{"compound": "Ba2SnTiO6", "space_group": "Fm-3m", "system": "-1% uniaxial strain along [001]", "method": "MACE-MPA-0 (machine-learned potential)", "volume per atom [Å3/atom]": 13.7}
{"compound": "orthorhombic tridymite (SiO2)", "space_group": "#20", "system": "uniaxial strain ∥ [100]: -0.8%", "method": "GGA-PBE", "volume per atom [Å3/atom]": 15.5, "observed": "unstrained SiO2 (C2221): volume = 15.08 Å³/atom (diffraction)"}
{"compound": "lutetium calcium sulfide Lu2CaS4", "space_group": "#227", "method": "GGA-PBE", "volume per atom [Å3/atom]": 26.0, "observed": "Lu2CaS4 (Pnma): volume = 22.62 Å³/atom (diffraction)"}
{"compound": "NaLiB2F8", "space_group": "#38", "system": "(010) plane strained biaxially by -1%", "method": "GGA-PBEsol", "volume per atom [Å3/atom]": 11.2}
{"compound": "MgZn2O3", "space_group": "P63mc", "system": "+2% biaxial strain in the (10-10) plane", "method": "GGA-PBE", "volume per atom [Å3/atom]": 12.6}
{"compound": "lutetium fluoride LuF3", "space_group": "#165", "system": "uniaxial strain ∥ [0001]: +2.4%", "method": "GGA-PBEsol", "volume per atom [Å3/atom]": 10.6}
{"compound": "platinum palladium nickel silicide PtPdNi2Si2", "space_group": "#156", "method": "rSCAN", "volume per atom [Å3/atom]": 13.4}
{"compound": "hafnium selenide HfSe2", "space_group": "#194", "method": "PBE+D3(BJ)", "volume per atom [Å3/atom]": 24.2}